Simulation summary

cadmium orthoarsenate (space group P2₁/c, no. 14) by r2SCAN+rVV10 → B0 58 GPa
Ca₂V₃O₈ (space group C2/m, no. 12) by r2SCAN+U → mass per unit volume 3.83 g/cm3, E_compound − E_competing phases 23 meV per atom
Cs₃YF₆ (space group I4/mmm, no. 139) by rev-vdW-DF2 → magnetization M 0.00 μB per atom
pyrochlore gadolinium stannate (211) by DFT-r2SCAN (remark: may be polar) → surface energy per unit area 1.91 J/m2
CuCdVO₄ (010) (space group Cmcm, no. 63) by r2SCAN+U → ionisation energy 6.23 eV
Al4SnO8 (space group C2/m) by DFT-HSE06 → highest principal lattice thermal conductivity at 300 K from the Peierls–Boltzmann equation with the HSE06 hybrid functional 29.85 W m⁻¹ K⁻¹
FeTiTe (space group F-43m) by DFT-r2SCAN → magnetization M 0.00 μB per atom
CaPb2UO6 (space group P21/c) by DFT-r2SCAN → magnetization M 0.00 μB per atom
gallium sesquioxide (space group C2/m, no. 12), temperature: 300 by Boltzmann equation in PET-MAD, on a structure that the potential relaxed and DFT didn't → ratio of coherences' conductivity κC to total lattice thermal conductivity at 300 K (Boltzmann equation, machine-learned force field) 1.86 %, relative contribution of four-phonon processes to the scattering of heat-carrying modes at 300 K, from the Boltzmann transport equation with a machine-learned potential 4.9 %, phonon mean free path at 50% cumulative lattice thermal conductivity at 300 K (BTE, machine-learning potential) 61.0 nm, a-axis lattice thermal conductivity at 300 K (BTE, machine-learned potential) 12.41 W m⁻¹ K⁻¹, κph,b (300 K, MLIP + BTE) 21.08 W m⁻¹ K⁻¹, κph ∥ c (300 K, BTE, ML potential) 16.58 W m⁻¹ K⁻¹ [experiment: Ga2O3 (β, C2/m): thermal conductivity 21 W/(m K)]
TaMo₈ (space group I4/mmm, no. 139), spin-orbit: if heavy by the bands' velocities (r2SCAN, with PBEsol's spin-orbit correction) → unscreened plasma frequency (r2SCAN, spin-orbit corrected where applicable) 5.83 eV
Li3FeAl2O6 (space group C2/m) by DFT-HSE06 → cell volume per atom 8.4 Å³/atom
YAlTeO₆ (space group P3̄1c, no. 163) by DFT-HSE06 → calculated band gap 5.71 eV
8H-ZnS (space group P63mc) by r2SCANh → cell volume per atom 19.6 Å³/atom [experiment: volume 19.71 Å³/atom (8-layer polytype, diffraction)]
Zn2SnO4 (space group P4122), temperature: 300 by Boltzmann equation in r2SCAN+rVV10 → average lattice thermal conductivity at 300 K from the Boltzmann transport equation with r2SCAN 10.34 W m⁻¹ K⁻¹, smallest eigenvalue of the κL tensor at 300 K (r2SCAN-BTE) 10.29 W m⁻¹ K⁻¹, κL,max/κL,min at 300 K (r2SCAN, BTE) 1.01, mean relative spectral width of the phonon modes at 300 K from Boltzmann transport theory at the r²SCAN level 2.07 %, ratio of coherence conductivity κc to total lattice thermal conductivity κL at 300 K (BTE with the r2SCAN functional) 4.79 %
Ti4SiN3 (space group P63/mmc) by DFT-r2SCAN → photon-energy span of the hyperbolic band 0.00 eV, CIELAB chroma C*ab 14, CIELAB lightness 86, red–green coordinate a* -6, CIELAB yellow-blue coordinate b* 12, smallest principal value of ħω_p 4.26 eV
Sr₂Nb₅O₉ (space group P4/mmm, no. 123) by DFT-r2SCAN → E_f -2.79 eV/atom